First-principles data

Compound	Symmetry	System	experimental value	Functional	Remark	Calculated bandgap [eV]
t-HfO2	-	at 12 GPa	HfO2 (phase not stated) at ambient pressure: band gap = 5.65 eV (300 K)	revPBE	-	4.6
ordered Ga0.75Al0.25P	Pmm2	-1% axial strain in the [001] direction	-	HSE06@PBE	-	2.2
La-Pd compound LaPd5	P6/mmm	-	-	vdW-DF-C09	-	0.0
WSSe	P-3m1	+1.5% uniaxial strain along [11-20]	WSSe (P3m1): optical gap = 1.84 eV (film, 1 layer, photoluminescence band centre)	PBE+D3(BJ)	-	0.7
zinc indium aluminum oxide (Zn4InAlO7)	P63/mmc	-	-	DFT-PBE	-	1.2
Fe-Pt-Ni compound FePtNi2	Cmmm	-	-	DFT-r2SCAN	-	0.0
ordered Sn0.25Ge0.25Si0.5O2	P1	+1.5% axial strain in the [001] direction	-	GLLB-SC	-	6.5
Ti2NbVS8	Pmmm	+4.5% shear strain between [010] and [100]	-	SCAN	-	0.0
magnesium scandium gallium oxide (MgScGaO4)	R3m	+1.5% axial strain in the [0001] direction	-	TPSS	-	3.2
TaWS2Se2	P-6m2	-1.5% equibiaxial strain in (0001)	-	r2SCAN+D3(BJ)	-	0.0
ordered Ge0.5Si2.5N4	Pm	+3% equibiaxial strain in (001)	-	DFT-PBE	-	3.6
Sn2CSiO8	Cmmm	-	-	DFT (LDA)	-	0.0
MoWO6	P4mm	-	-	HSE06@PBE	-	1.8
ordered In0.5GaAl0.5O3	Cm	+1.5% equibiaxial strain in (010)	-	DFT-PBE	-	1.8
indium sulfide (InS)	I4/mcm	at 2 GPa	InS (orthorhombic, Pnnm) at ambient pressure: band gap = 1.9 eV	DFT-PBE	doubtful: the gap is so narrow that the bands may be crossed or inverted	0.0
Na2SeO	P31m	-	-	HSE06@PBE	-	1.8
SnSi5C6	P3m1	-	-	HSEsol	-	1.5
YScGa2O6	P-3m1	+3% biaxial strain in the (10-10) plane, other dimensions held	-	DFT-PBEsol	-	2.3
Cu3PS4	Pm	-	-	PBE+D3	-	0.0
ordered Hf0.25Zr0.25Ti0.5O2	Pm	+2% axial strain in the [001] direction	-	DFT-PBEsol	-	3.4
ordered InGa0.5Al0.5O3	Cm	under +6.75% shear between [100] and [010]	-	DFT-r2SCAN	-	2.0
Ca3PCl3 perovskite	-	under +1.2% shear between [110] and [001]	-	DFT (LDA)	-	1.5
Ag2LiScCl6	Fm-3m	at 6 GPa	-	DFT-PBE	-	1.6
Ba2PVO6	P4/mmm	-	-	DFT-r2SCAN	-	0.0